DFT results

* V2MoO8 (Cm): HSE06 hybrid DFT computed band-gap energy 2.02 eV
* demicheleite-(I) (BiSI) (Pnma): rev-vdW-DF2 computed band-gap energy 1.79 eV [experimental value: band gap = 1.5 eV (powder, room-temperature diffuse reflectance)]
* CaMg$_2$Ga$_2$N$_4$ (Cm): r2SCAN meta-GGA computed band-gap energy 2.18 eV
* MgPd$_2$Cd$_2$ (I4/mmm): r2SCAN meta-GGA computed band-gap energy 0.00 eV
* cesium telluride (Cs$_2$Te) (Pnma): HSE06+D3 computed band-gap energy 2.79 eV
* RaSrHf$_2$O$_6$ (Cmcm): GW (G0W0@r²SCAN) computed band-gap energy 5.95 eV
* 2H-MoTe2 (P63/mmc): HSE06 hybrid DFT computed band-gap energy 1.13 eV [experimental value: band gap = 0.85 eV (ionic gate spectroscopy)]
* α-lithium hexafluoroaluminate: HSE06 hybrid DFT computed band-gap energy 10.80 eV
* Be$_4$Al$_3$B$_4$ (I4/mmm): DFT (PBEsol) computed band-gap energy 0.00 eV
* NbW$_2$HSe$_6$ (Cm): evGW0 computed band-gap energy 1.11 eV
* Na$_3$Al$_2$As$_3$ (Pmmn): HSE06 hybrid DFT computed band-gap energy 1.00 eV
* Tl$_4$SeCl$_2$ (Cc): HSE06 hybrid DFT computed band-gap energy 1.65 eV
* RbPS$_2$F$_2$ (C2/c): r²SCAN+rVV10 computed band-gap energy 4.10 eV
* ZnBeP$_2$Se$_6$ (R3): HSE06 hybrid DFT computed band-gap energy 2.49 eV
* NaHg (I2$_1$3): r2SCAN meta-GGA computed band-gap energy 0.00 eV
* PrH2F (I4/mmm): r2SCAN meta-GGA (remark: 4f levels left out) computed band-gap energy 1.02 eV